DFT results

With LDA, we obtain for a two-dimensional structure of AsBrV (untwisted bilayer, As facing a hollow of the other layer) a magnetic moment per atom of 0.15 Bohr magnetons per atom.
With HSE06@PBE, we obtain for a two-dimensional structure of CaCl2 (2L, θ = 0°, Cl aligned over a deeper Cl atom) an electron affinity of 1.79 eV.
Calculations on tetragonal CuIr (P4/mmm) (3:3 superlattice) with PET-OMAD-S (machine-learned potential) yield a ΔHf of 0.04 eV/atom.
With PBEsol, we obtain for a sheet of ZrCl (two layers, parallel, Cl over Zr) (remark: doubtful) an electronic density of states near the Fermi level (within about 0.2 eV) of 0.250 states/eV per atom.
With SCAN, we obtain for monoclinic Al2As2Sc2TaV (Pm) (2:2 superlattice) an electronic density of states near the Fermi level (within about 0.4 eV) of 0.405 states/eV per atom.
Calculations on tetragonal CoNi4 (I4/m) with revTPSS yield an electronic density of states near the Fermi level (within about 0.4 eV) of 1.228 states/eV per atom, a DOS spin polarization near EF of -69.47 % and a maximum site-projected spin moment of 1.745 μ_B.
With r2SCAN, we obtain for trigonal BInN2 (P3m1) a theoretical band gap Eg of 1.06 eV.
With PBE+D3(BJ), we obtain for a two-dimensional structure of Br2Ni (double layer, interlayer rotation 180°, Br–Br eclipsed across the interface) an a of 3.636 Å, a mean nearest-neighbor separation of 2.530 Å, a z_max − z_min of the atomic positions of 9.405 Å and a center-to-center interlayer distance of 6.577 Å.
Calculations on a two-dimensional structure of PtTe2 (bilayer, one layer rotated by 180°, Te directly above Pt) with PBE+D3(BJ) yield an a of 3.985 Å, a mean nearest-neighbor separation of 2.692 Å, a z_max − z_min of the atomic positions of 8.273 Å and a center-to-center interlayer distance of 5.465 Å.
Calculations on a two-dimensional structure of Bi2S3 (bilayer, parallel stacking, S over S) with LDA yield a VBM depth below vacuum of 6.48 eV.
Calculations on hexagonal STeW (P63mc) with HSE06@PBE yield a theoretical band gap Eg of 0.86 eV.
Calculations on trigonal S3SeW2 (P3m1) with PBE0@PBE yield a theoretical band gap Eg of 1.92 eV.
Experimentally, S2W (single-layer 2H, P63/mmc) has a hole mass of 0.45 m_e (monolayer, doped, 85 K, ARPES). Calculations on hexagonal S2W (P63/mmc) with r2SCAN yield a directionally averaged hole effective mass (harmonic mean) of 0.602 m_0.
With rev-vdW-DF2, we obtain for a sheet of SnSb2Te4 (two layers, turned 180°, Te over Sb) (remark: doubtful) an electron affinity of 4.51 eV.
Calculations on tetragonal CoGePtSi (P4mm) with PBE (remark: doubtful) yield an electronic density of states near the Fermi level (within about 0.4 eV) of 0.527 states/eV per atom.
Experimentally, HfO2 (P21/c) has a volume of 11.53 Å³/atom (diffraction). Calculations on anatase HfO2 (I41/amd) with PBE (remark: doubtful) yield a volume of 14.1 Å^3/atom.